Simulation summary

Compound & Symmetry & measured & Theory & Result \\
\hline
(C$_4$N$_2$Cl$_4$)(Cl$_2$)$_2$ & P$\bar{1}$ & - & r2SCAN+D4 & density 2.00 g/cm3; energy relative to competing phases 138 meV per atom \\
CsK$_2$P & P6$_3$mc & - & r2SCAN+rVV10 & calculated E$_g$ (direct) 0.66 eV \\
Ni$_2$MnSe$_3$ & P6$_3$/mcm & - & r2SCAN+rVV10 & density 6.62 g/cm3; energy relative to competing phases 29 meV per atom; cohesive energy per atom 4.09 eV per atom \\
Cr5F14 & P4/m & - & GGA-PBE & density 3.10 g/cm3; energy relative to competing phases 42 meV per atom; cohesive energy per atom 4.50 eV per atom \\
Ta$_2$MnFe$_5$B$_2$ & P4/mbm & - & GGA-PBE & average volume per atom 10.9 Å3/atom \\
U2AsN2 & P-3m1 & - & r²SCAN & enthalpy of formation -1.57 eV per atom \\
Li2CdGeS4 & Pmn21 & volume = 21.10 Å³/atom (296 K, diffraction) & r²SCAN & average volume per atom 21.3 Å3/atom \\
Mg$_5$B$_{14}$ & P6/mmm & - & GGA-PBE & shear elastic modulus 132 GPa; modulus of elasticity 312 GPa \\